Computed values

Within PET-OMAD-S (machine-learned potential), Heusler InNi2Ti (remark: without LO-TO splitting) is found to have a top zone-centre optical mode of 216 cm^-1.
2H-SiC (space group P63mc) (-3% uniaxial strain along [0001]) was studied in AM05, where its V/N equals 10.1 Å³/atom. When unstrained SiC (P63mc) is measured, the volume is 10.34 Å³/atom (diffraction).
Within PBEsol+D3, rhombohedral Al2MgS4 (space group R-3m) is found to have an E_form of -1.32 eV atom⁻¹.
LaLuY2O6 (space group Pm) (-1% uniaxial strain along [100]) was studied in HSE06, where its calculated lowest direct band-gap energy E_dir equals 5.522 eV.
Within HSE06, trigonal MoRu2TiN4 (space group P3m1) is found to have a V/N of 9.9 Å³/atom.
hexagonal RbGe (space group P-62m) was studied in DSH, where its calculated band gap equals 2.34 eV.
Within MEAM (force field), B19 TiPt (space group Pmma) (+3.38% shear strain between [100] and [010]) is found to have a lowest optical-branch frequency at the BZ center (negative for an imaginary mode) of 96.44 cm^-1.
Within PBEsol, triclinic KCsH2O2 (space group P1) is found to have a low-frequency dielectric constant of 9.4.
tetragonal RhCaSiN (space group P4/nmm) was studied in LDA, where its near-Fermi-level density of states (DOS, window half-width ≈ 0.2 eV) equals 0.162 states/eV per atom.
orthorhombic MoV2O8 (space group Cmm2) was studied in CAM-B3LYP, where its calculated band gap equals 5.18 eV.
tetragonal RuNb2 (space group I4/mmm) was studied in HSEsol, where its θ_D from elastic constants equals 364.1 K.
Within WC, hexagonal LaSH (space group P63/mmc) is found to have a CBM effective mass of 0.41 m_0.
rhombohedral PdCo3Si4 (space group R3) was studied in PBEsol, where its bulk elastic modulus equals 223 GPa.
SrCaGe (space group F-43m) was studied in LDA, where its V/N equals 31.9 Å³/atom. In experiments on SrCaGe (Pnma), the volume is 30.77 Å³/atom (diffraction).
PtPbS (space group Pca21) was studied in PBEsol (remark: without LO-TO splitting), where its top zone-centre optical mode equals 319 cm^-1.
Within r2SCAN, Sc3In2GaN6 (space group P3m1) (+3.38% shear strain between [1-100] and [0001]) is found to have an energy relative to the unstrained structure of 2.747 meV atom⁻¹ and a τ_shear of 1.818 GPa.
tetragonal CoMo (space group P4/mmm) was studied in HSE06, where its V/N equals 12.4 Å³/atom.
tetragonal Ag4Zn4Ge (space group I4/mmm) was studied in r2SCAN, where its E_form equals 0.07 eV atom⁻¹.
Within HSE06, hexagonal ordered Ta0.5Nb0.5Te (space group P-62m) is found to have a bulk elastic modulus of 142 GPa.
trigonal Ca3SSe2 (space group P-3m1) was studied in WC, where its reciprocal of the direction-averaged inverse hole effective mass equals 0.436 m_0.
Within MACE-MPA-0 (machine-learned potential), monoclinic FeAsTe (space group P21/c) is found to have a V/N of 17.9 Å³/atom.
trigonal AlScYN3 (space group P3m1) (+2% uniaxial strain along [0001]) was studied in PBEsol, where its lowest optical-branch frequency at the BZ center (negative for an imaginary mode) equals 136.9 cm^-1, its directionally averaged lattice thermal conductivity κ_L at 300 K equals 7.271 W m⁻¹ K⁻¹, its basal-plane (⊥ c) lattice thermal conductivity at T = 300 K equals 7.639 W m⁻¹ K⁻¹, its lattice contribution to the c-axis thermal conductivity at 300 K equals 6.536 W m⁻¹ K⁻¹ and its mean phonon thermal conductivity κ_ph at 300 K, excluding phonon-isotope scattering equals 7.272 W m⁻¹ K⁻¹.
Within r2SCAN, monoclinic MoAs2 (space group C2/m) (at 10 GPa) is found to have a bulk elastic modulus of 196 GPa.
trigonal Ge2NiCl6 (space group P-3) was studied in PBEsol+DMFT, where its largest persistent d-electron local moment in the paramagnet equals 1.887 μ_B and its largest instantaneous d-electron local moment equals 1.917 μ_B.
Within PET-MAD-S 1.6 (machine-learned potential), monoclinic GaInBP3 (space group Cm) is found to have a Hill-averaged shear modulus G_H of 58.80 GPa, a polycrystalline Young's modulus (Hill) of 145.3 GPa, a Poisson's ratio from the Hill-averaged bulk and shear moduli of 0.236, an empirical-model Hv of 8.879 GPa, a longitudinal wave speed c_L in a polycrystal of 6.280 km/s and a transverse acoustic velocity v_T in polycrystalline form of 3.692 km/s.
rhombohedral GeSb2S4 (space group R-3m) was studied in rVV10 (remark: without LO-TO splitting), where its top zone-centre optical mode equals 271 cm^-1.
Within SG4, BeCd3S3Se (space group P3m1) (at 1 GPa) is found to have a V/N of 22.4 Å³/atom.
Within r2SCAN, hexagonal Ba3Si5 (space group P-62m) is found to have a ρ(300 K) of 120.6 uOhm cm.
tetragonal FeIrSrB2 (space group I-4m2) was studied in LDA, where its calculated band gap equals 0.00 eV.
hexagonal CoRuTa (space group P63/mmc) was studied in PET-OMat-S (machine-learned potential), where its V/N equals 13.9 Å³/atom.
Within HISS, monoclinic LuLaLi2Te4 (space group P2/m) is found to have a calculated lowest direct band-gap energy E_dir of 1.918 eV.
Within HSE06, hexagonal Nb2TaN3 (space group P63/mmc) is found to have a calculated band gap of 0.00 eV.